Simulation summary

trigonal CsSn2B3O9 (P-3c1) by a learned potential, on a structure that the potential relaxed and DFT didn't => volume by a learned potential, on a structure that it relaxed and DFT didn't 12.75 Å³ per atom, formation energy by a learned potential, on a structure that it relaxed and DFT didn't -2.329 eV per atom, energy above rivals by a learned potential, on a structure that it relaxed and DFT didn't 102 meV per atom
1T-NbTe2 by r2SCAN+rVV10 => volume 27.2 Å³ per atom; vs observed: NbTe2 (C2/m): volume 26.20 Å³/atom (diffraction)
cubic NaLi2Bi (Fm-3m) by r2SCAN => magnetic moment 0.00 μB per atom
Ca3SbH(BH4)2 (P21) by r2SCAN => formation energy -0.55 eV per atom
cubic YBi3O6 (Ia-3) by HSE06 => formation energy -1.67 eV per atom
tetragonal LaAc2Bi3Te2 (I4/mmm) by PBEsol => magnetic moment 0.00 μB per atom
orthorhombic Li2Si6O13 (Aem2) by r2SCAN, of the electrons alone, at long wavelengths => birefringence 0.020, refractive index 1.526
rhombohedral Li2CdMnF6 (R3) by r2SCAN+U => density 4.34 g/cm³, energy above competing phases 34 meV/atom